When Mn2AlB2 MAB phase [Cmmm] (+1% uniaxial strain along [001]) is calculated with HISS (remark: doubtful: the run may have ended in a false, metastable or unconverged electronic or spin state), the density of states within about 0.2 eV of the Fermi level is 0.224 states/eV per atom, the spin polarisation near the Fermi level is -33.30 %, the largest spin moment on one atom is 1.095 μB, the energy relative to the unstrained cell is 1.081 meV/atom and the uniaxial stress, positive in tension is 4.311 GPa. In experiments on unstrained Mn2AlB2 (Cmmm), the ordered moment is 0.71 μB (for Mn, at 1.6 K, by neutron diffraction).

When ScTi2As [Cmcm] (on the lattice of ScZr2As) is calculated with HSE, the density of states within about 0.2 eV of the Fermi level is 0.793 states/eV per atom.

We ran r²SCAN on monoclinic K₂Ag₂CuPdS₄ [Cm, monoclinic] (remark: doubtful: the cell's symmetry or starting geometry may have kept it from a lower structure) and found that its density of states within about 0.2 eV of the Fermi level is 0.279 states/eV per atom.

We ran HSE on CrPt4Ni3 [I4/mmm] (-3.6% uniaxial strain along [001]) and found that its density of states within about 0.2 eV of the Fermi level is 0.357 states/eV per atom, its spin polarisation near the Fermi level is -46.94 % and its largest spin moment on one atom is 3.027 μB.

When tetragonal strontium calcium ruthenium oxide Sr₂CaRuO₆ [I4/m, tetragonal] (-2.4% biaxial strain parallel to (001), zero out-of-plane strain) is calculated with LDA, the density of states within about 0.2 eV of the Fermi level is 0.468 states/eV per atom, the spin polarisation near the Fermi level is 45.47 %, the largest spin moment on one atom is 0.828 μB, the energy relative to the unstrained cell is 14.14 meV/atom and the mean in-plane stress, positive in tension is -7.904 GPa.

We ran r²SCAN on cubic niobium gallium fluoride NbGaF₃ [Pm3̄m, cubic] and found that its density of states within about 0.2 eV of the Fermi level is 1.271 states/eV per atom.

When orthorhombic intermetallic Au₇Cu [Fmmm, orthorhombic] is calculated with r²SCAN+rVV10, the density of states within about 0.2 eV of the Fermi level is 0.263 states/eV per atom.

We ran GGA-PBEsol on rhombohedral ruthenium hafnium vanadium nitride Ru₂HfVN₄ [R3m, rhombohedral] (in the Al₂HfVN₄ lattice) and found that its density of states within about 0.2 eV of the Fermi level is 0.406 states/eV per atom.

When hexagonal intermetallic Hf₃Zr₃CoBi₂ [P6̄2m, hexagonal] (ε_biax = -1% in the (0001) plane) is calculated with GGA-PBEsol, the density of states within about 0.2 eV of the Fermi level is 0.799 states/eV per atom, the energy relative to the unstrained cell is 3.095 meV/atom and the mean in-plane stress, positive in tension is -2.202 GPa.

We ran LDA on monoclinic titanium tin platinum telluride TiSnPtTe₆ [Cm, monoclinic] and found that its density of states within about 0.2 eV of the Fermi level is 0.379 states/eV per atom.

We ran GGA-PBEsol on Mo3Co3Cu [R3m] (at 4 GPa) and found that its density of states within about 0.2 eV of the Fermi level is 1.073 states/eV per atom, its spin polarisation near the Fermi level is -3.82 % and its largest spin moment on one atom is 0.797 μB.

We ran SCAN on BaY2O2 [I4/mmm] and found that its density of states within about 0.2 eV of the Fermi level is 0.526 states/eV per atom.